Simulation summary

When GdCd4O(BO3)3 (Cm) is calculated with vdW-DF-cx, the net magnetization is 0.39 μ_B/atom.
We ran PBE0 on tetragonal potassium dioxide (remark: in its own antiferromagnetic order) and found that its net magnetization is 0.00 μ_B/atom.
We ran AM05 on Heusler AlVMn$_{2}$ (Fm$\bar{3}$m, cubic) and found that its net magnetization is 0.49 μ_B/atom. When it is measured, the saturation moment per atom is 0.5 μB (L2_1 Heusler).
When Fe2Ge3 (P-4c2) is calculated with BEEF-vdW, the net magnetization is 0.00 μ_B/atom.
When titanium mononitride is calculated with HSEsol, the net magnetization is 0.00 μ_B/atom.
We ran BEEF-vdW on GdSi (Pnma) (remark: in its own antiferromagnetic order) and found that its net magnetization is 0.00 μ_B/atom. In experiments on GdSi (Pnma), the saturation moment per atom is 3.65 μB (single crystal, in a saturating field, 4.2 K, pulsed-field magnetization up to 40 T).
We ran LAK on Ir$_{3}$La (R$\bar{3}$m, rhombohedral) and found that its net magnetization is 0.00 μ_B/atom.
We ran vdW-DF-cx on Cr$_{2}$ZnSe$_{4}$ (Fd$\bar{3}$m, cubic) and found that its net magnetization is 0.86 μ_B/atom. When it is measured, the saturation moment per atom is 0.8571 μB (spinel, 2 K, magnetisation).
We ran r2SCAN meta-GGA on LiCa3OsO6 (R-3c) (remark: in its own antiferromagnetic order) and found that its net magnetization is 0.00 μ_B/atom.
We ran BLYP on chromium tetraphosphide (C2/c, monoclinic) (remark: in its own antiferromagnetic order) and found that its net magnetization is 0.00 μ_B/atom.
We ran optB86b-vdW on GaZr$_{2}$ (I4/mcm, tetragonal) and found that its net magnetization is 0.00 μ_B/atom.
When rocksalt europium(II) oxide is calculated with AM05, the net magnetization is 3.45 μ_B/atom. When it is measured, the saturation moment per atom is 3.5 μB (rock salt, low-temperature limit).
When MnBr2 (P-3m1) is calculated with r2SCAN+rVV10 (remark: in its own antiferromagnetic order), the net magnetization is 0.00 μ_B/atom.
When monoclinic MoO2 (P21/c) is calculated with vdW-DF-cx, the net magnetization is 0.00 μ_B/atom.
We ran PBE+U on spinel trinickel tetrasulfide and found that its net magnetization is 0.03 μ_B/atom.
We ran vdW-DF-cx on α-MnAs (P63/mmc) (remark: in its own antiferromagnetic order) and found that its net magnetization is 0.00 μ_B/atom. Measurements on MnAs (P63/mmc) find a saturation moment per atom of 1.7 μB (hexagonal NiAs-type, single crystal, 0 K, magnetization).
We ran AM05 on Nowotny chimney-ladder Mn$_{15}$Si$_{26}$ and found that its net magnetization is 0.00 μ_B/atom.
When alpha-samarium is calculated with BEEF-vdW (remark: 4f moments left out), the net magnetization is 0.00 μ_B/atom.
We ran rVV10 on YbB6 (Pm-3m) and found that its net magnetization is 0.00 μ_B/atom.
We ran vdW-DF3-opt2 on theta-Al$_{13}$Fe$_{4}$ (C2/m, monoclinic) and found that its net magnetization is 0.00 μ_B/atom.
We ran DFT (PBE) on cobalt ferrite (Imma, orthorhombic) and found that its net magnetization is 0.43 μ_B/atom. As measured, CoFe2O4 (spinel, Fd-3m) has a saturation moment per atom of 0.529 μB (0 K).
We ran HSEsol on cobalt phosphorus trisulfide (C2/m, monoclinic) (remark: in its own antiferromagnetic order) and found that its net magnetization is 0.00 μ_B/atom.
We ran BEEF-vdW on GaHfPd$_{2}$ (Fm$\bar{3}$m, cubic) and found that its net magnetization is 0.00 μ_B/atom.
When siderite (ferrous carbonate) is calculated with PBE0 (remark: in its own antiferromagnetic order), the net magnetization is 0.00 μ_B/atom.